At the RS-DDH level, Cs4Ca2Cl4IBr3 in Amm2 (uniaxial strain ε = -1% along [010]) (remark: doubtful: differences from other cells or methods may come from unequal k-meshes, smearings or other settings) shows a theoretical E_g of 6.9 eV.

According to HSE12s, InGa6N4As3 in R3m has a theoretical E_g of 0.0 eV.

According to hybrid DFT (HSE06), Sr2CdPBi in P2_1/m (using the Sr2ZnPBi cell parameters) has a theoretical E_g of 0.7 eV.

At the optB88-vdW level, Mg4La2AuAg in Amm2 ((010) biaxial strain, ε = +3.6%) shows a theoretical E_g of 0.0 eV.

At the hybrid DFT (HSE06) level, AgAu3Pb in C2/c shows a theoretical E_g of 0.0 eV.

According to r²SCANh, SnPtS4 in P-4m2 (+3% [001] uniaxial strain, lateral dimensions fixed) has a theoretical E_g of 2.2 eV.

At the r²SCAN+rVV10 level, ZrMoSi in I4/mmm shows a theoretical E_g of 0.0 eV.

According to hybrid DFT (HSE06), FeCo2B4 in Immm has a theoretical E_g of 0.0 eV.

At the DFT-PBEsol level, Pt2AgNiSi4 in Pm ((001) biaxial strain, ε_∥ = +3%, ε_⊥ = 0) shows a theoretical E_g of 0.0 eV.

According to DFT-PBEsol, Ti4RuFe3 in I4/mmm (ordered I4/mmm structure with 42% unlike-atom pairs) has a theoretical E_g of 0.0 eV.

According to PBEsol+DMFT, Mn4PtPdNi2 in Cmmm (at 10 GPa) has a theoretical E_g of 0.0 eV.

At the HSE06+D3(BJ) level, C5H10N2O6 in P21 (at 2 GPa) shows a theoretical E_g of 6.5 eV.

At the rev-vdW-DF2 level, Ba3SrGe2O6 in P-3m1 ((10-10) biaxial strain, ε = +1%) shows a theoretical E_g of 2.3 eV.

According to revPBE0, InGaAl5P7 in R3m ((0001) biaxial strain, ε = +2%) has a theoretical E_g of 2.7 eV.

At the hybrid DFT (HSE06) level, Na4CuP2 in R-3m shows a theoretical E_g of 0.0 eV.

According to SCAN+rVV10, Hg2Mg3S4Se in R3m has a theoretical E_g of 0.8 eV.

At the DFT-PBEsol level, CoCu2Al4 in C2/m ((001) biaxial strain, ε_∥ = +3%, ε_⊥ = 0) shows a theoretical E_g of 0.0 eV.

According to PBEsol+SOC, CoCuSn in I4mm (under 8 GPa pressure) has a theoretical E_g of 0.0 eV.

At the DD-r²SCANH level, C18H14N2S4 in P2_1/c ((100) biaxial strain, ε = +1%) shows a theoretical E_g of 3.9 eV.

According to HISS, TaWAs2 in Imm2 has a theoretical E_g of 0.0 eV.

According to DFT (r2SCAN), Rh4PtNi in Pm has a theoretical E_g of 0.0 eV.

According to HSE06+D3, TiSn2S4Se2 in Cm has a theoretical E_g of 0.9 eV.

At the DFT (LDA) level, famatinite-type In3GaAs4 shows a theoretical E_g of 0.0 eV. Experiment gives In0.75Ga0.25As (alloy, F-43m) a band gap of 0.57 eV (12 K, band-to-band photoluminescence peak).

According to PBEsol+U+SOC, sodium chromium disulfide in P-3m1 has a theoretical E_g of 1.2 eV.